Ti5O9 (P1): calculated and measured properties

Volume. Calculations give 10.71 Å³/atom with r2SCAN+U. Measurements give 10.55 Å³/atom (diffraction).